Simulation summary

rev-vdW-DF2 predicts that W2Mo2S5Se3 (P3m1) (remark: doubtful: it includes the strain energy of another functional's geometry) has an energy of formation of -0.83 eV per atom. MACE-MPA-0 (machine-learned potential) predicts that LiFeN (P6_3mc) (uniaxial [0001] strain of -0.75%) (remark: doubtful: it relaxed to a cell whose proportions differ from the given one's by over 8%) has a lowest optical phonon at the zone centre (negative if imaginary) of 39.61 cm⁻¹. GFN1-xTB (tight binding) gives TiW2MoS8 (Pmm2) a volume of 17.1 Å³ per atom. PET-OMat-S (machine-learned potential) predicts that a sheet of Al5Ga3Te4Se4 (+1.6% biaxial strain in its plane) has an energy relative to the unstrained cell of 3.969 meV/atom and a mean in-plane stress, positive in tension of 1.126 N/m. LDA predicts that Mn2Ni4ZnGe (C2/m) (under uniaxial strain of +2.4% in the [001] direction, other dimensions fixed) has a density of states within about 0.2 eV of the Fermi level of 0.513 states/eV per atom, a spin polarisation near the Fermi level of -5.18 % and a largest spin moment on one atom of 3.499 μB. PET-OMat-S (machine-learned potential) gives ordered MnSe0.5Te0.5 (P3m1) (remark: not the ground state) a bulk modulus of 35 GPa. PET-MAD-S 1.6+D3(BJ) (machine-learned potential) predicts that MgTe (Fm-3m) (started as rocksalt) has a volume of 25.7 Å³ per atom. When MgTe (P63mc) is measured, the volume is 33.00 Å³/atom (diffraction). PBE+D3(BJ) gives PtSnS3Se (P3m1) a density of 6.395 g/cm³, a mean distance to the nearest neighbour of 2.510 Å, a lattice constant a of 3.645 Å, a lattice constant c of 11.04 Å and a mean distance from the Pt site to its 6 nearest neighbours of 2.410 Å. PBE predicts that Tl3PBr6 (Fm-3m) (same cell size and shape as Cs3PBr6) has a mean distance to the nearest neighbour of 3.033 Å and a mean distance from the Tl site to its first shell of neighbours of 4.075 Å. PBE gives CaMgCd2Cl8 (P2/m) (+1.12% shear strain between [010] and [100]) a calculated smallest direct gap of 3.816 eV. PBE predicts that NaNbO2 (P6_3/mmc) has a density of 5.403 g/cm³, a mean distance to the nearest neighbour of 2.218 Å, a lattice constant a of 2.961 Å, a lattice constant c of 11.97 Å and a mean distance from the O site to its 3 nearest neighbours of 2.160 Å. In the lab, NaNbO2 (P63/mmc) shows a = 2.955, c = 11.647 Å (diffraction). PET-OMat-S (machine-learned potential) predicts that K2Ge2Se5 (C2/c) (remark: doubtful: it relaxed to a cell whose proportions differ from the given one's by over 8%; without LO-TO splitting) has a top optical phonon of 309 cm⁻¹. PET-OMat-S (machine-learned potential) predicts that Ag2Cu2In3Sn (Pmm2) has a shear modulus (Hill average) of 9.65 GPa and a Young's modulus (Hill average) of 27.37 GPa. r2SCAN gives a two-dimensional (2D) nanosheet of gallium monosulfide (GaS) an electron affinity of 3.72 eV. PBE predicts that Fe2Ni2O (Cmmm) has a net moment of 1.49 μB per atom. PET-MAD-S 1.6 (machine-learned potential) predicts that zinc-blende carborundum has an energy relative to the P63mc (form 1) structure of -4.05 meV/atom.